Computed values

WC gives rhombohedral lanthanum gallium yttrium oxide (La₂GaYO₆) in No. 148 a calculated E_g (direct) of 4.270 eV.

DFT (LDA) gives tetragonal S₂Si a volume per atom of 21 A^3/atom. Experiment gives S2Si (I-42d) a volume of 21.34 Å³/atom (diffraction).